DFT results

When In₂Ga₄AlP₇ (space group Imm2) is calculated with GGA-PBEsol, the average volume per atom is 21.6 Å^3/atom. When Sr3Mg2As4 (space group C2/m) is calculated with HSE, the average volume per atom is 26.6 Å^3/atom. We ran MS1 on Rb₂SrSnTe₄ (space group I4̄2m) and found that its average volume per atom is 41.4 Å^3/atom. We ran OFR2 on Zr3Au (space group P4/mmm) and found that its average volume per atom is 21.1 Å^3/atom. As measured, Zr3Au (Pm-3n) has a volume of 20.64 Å³/atom (diffraction).